Calculated properties

## PbNbBa2O6 in P4/mmm, #123, at a pressure of 2.5 GPa
DFT (r2SCAN) results
theoretical energy band gap: 0.0 eV

## CuBa2HgO4 in P4/mmm, #123, +3% (001) biaxial strain, out-of-plane dimension fixed
DFT (PBEsol) results
theoretical energy band gap: 0.0 eV

## BaTiO3 in Amm2, -1% biaxial strain in the (010) plane
DFT (r2SCAN) results
theoretical energy band gap: 2.7 eV
experiment: unstrained BaTiO3 (tetragonal, P4mm): band gap 3.3 eV

## W2Ti in Cmmm, #65
DFT (PBE) results
theoretical energy band gap: 0.0 eV

## Ta8C5 in R-3m, +3% uniaxial strain along [0001]
DFT (LDA) results
theoretical energy band gap: 0.0 eV

## ordered LiTa0.5Nb0.5O3 in R-3, #148
PBE0 results
theoretical energy band gap: 5.1 eV

## HgPbI4 in R-3m, #166
r2SCAN+rVV10 results
theoretical energy band gap: 1.4 eV

## moissanite-6H (SiC)
PBE0 results
theoretical energy band gap: 3.7 eV
experiment: band gap 3.0 eV (6H, indirect)

## SnZnO3 in C2/m, #12, +1.6% (100) biaxial strain, out-of-plane dimension fixed
PBE0@PBE results
theoretical energy band gap: 2.9 eV
experiment: SnZnO3 (phase not stated): band gap 3.5 eV (1e+20 carriers per cm³)

## matlockite-type SrFBr in P4/nmm, -1% uniaxial strain along [110]
DFT (PBE) results
theoretical energy band gap: 5.0 eV

## Ga2B2N3As in Pmm2, #25
HSE06@PBE results
theoretical energy band gap: 2.1 eV

## Mn3TeO6 in R-3, #148
mBJ results
remark: not the ground state
theoretical energy band gap: 1.4 eV
experiment: band gap 2.6 eV (powder, UV-vis diffuse reflectance)

## MgGeFe4O8 in F-43m, no spin
DFT (PBEsol) results
theoretical energy band gap: 0.0 eV

## GeS in Cmcm, #63
DFT (LDA) results
remark: doubtful: the gap is so narrow that the bands may be crossed or inverted
theoretical energy band gap: 0.0 eV
experiment: GeS (orthorhombic): band gap 1.6 eV (indirect)

## InP in R-3m, #166
HSE06@PBE results
theoretical energy band gap: 1.1 eV
experiment: InP (phase not stated): band gap 1.35 eV (direct, unstrained)

## ordered CdS0.25Se0.5Te0.25 in Cm, #8, -3% [010] uniaxial strain
HSE06@PBE results
theoretical energy band gap: 0.9 eV

## ordered Hf0.5Zr0.25Ti0.25O2 in Cmmm, #65
DFT (LDA) results
theoretical energy band gap: 2.6 eV

## Bi4SnTe7 in P-3m1, #164, (0001) biaxial strain, ε = +1.2%
HSE06@PBE results
remark: doubtful: the step to a band edge, which was taken from another method's bands, may not hold here
theoretical energy band gap: 0.5 eV

## GeSi2O6 in C2, #5, +3% [100] uniaxial strain
HSE06@PBE results
theoretical energy band gap: 6.4 eV

## InCuPI in I2_12_12_1, #24
DFT (LDA) results
theoretical energy band gap: 0.2 eV

## corundum-type In2O3 in R-3c, #167, (0001) biaxial strain, ε = +1%
DFT (PBEsol) results
theoretical energy band gap: 1.0 eV
experiment: unstrained In2O3 (corundum type, R-3c): band gap 3.0 eV (approximate)

## InAsO4 in P3_121, #152
PBE+D3(BJ) results
theoretical energy band gap: 2.4 eV

## V2O5 in C2/c, #15, lattice parameters set to Nb2O5 values
DFT (PBEsol) results
theoretical energy band gap: 2.2 eV
experiment: unstrained V2O5 (Pmmn): band gap 2.23 eV

## Sn6Mn6Mg in P6/mmm, #191, (0001) biaxial strain, ε = +2%
DFT (LDA) results
theoretical energy band gap: 0.0 eV